In the lab, Cu3AsS4 (Pmn21) shows a formation enthalpy of -172.2 kJ/mol (powder, 298 K, EMF). HSE06+D3 predicts that Cu3AsS4 [No. 215] has a formation enthalpy of 0.01 eV atom⁻¹.
r2SCAN predicts that Cu21Mn3Si3O12(PO4)5 [No. 1] has a formation enthalpy of -1.42 eV atom⁻¹.
r²SCAN+rVV10 gives Y8Bi5Ge3Te24 [No. 8] a formation enthalpy of -0.87 eV atom⁻¹.
LDA gives Co3Ni3GeP2 [No. 189] a formation enthalpy of -0.51 eV atom⁻¹.
PBEsol gives RbY3HfZrO9 [P21/m] a formation enthalpy of -3.36 eV atom⁻¹.
HSEsol predicts that Ba2LuBO2N2 [No. 12] has a formation enthalpy of -2.17 eV atom⁻¹.
HSE06 predicts that Mg3CdS4 [No. 31] has a formation enthalpy of -1.38 eV atom⁻¹.
r2SCAN predicts that CaNi9Al10 [No. 156] has a formation enthalpy of -0.61 eV atom⁻¹.
r²SCAN+rVV10 predicts that NiCu2ZnSb2 [No. 24] has a formation enthalpy of -0.08 eV atom⁻¹.
r²SCAN+rVV10 predicts that Cs2BeI4 [No. 11] has a formation enthalpy of -1.35 eV atom⁻¹.
r²SCAN+rVV10 predicts that CuZn37PtInTe40 [Pm] has a formation enthalpy of -0.49 eV atom⁻¹.
r2SCAN predicts that Li3Hf7Ir7Cu3Ga3Sb4 [No. 146] has a formation enthalpy of -0.69 eV atom⁻¹.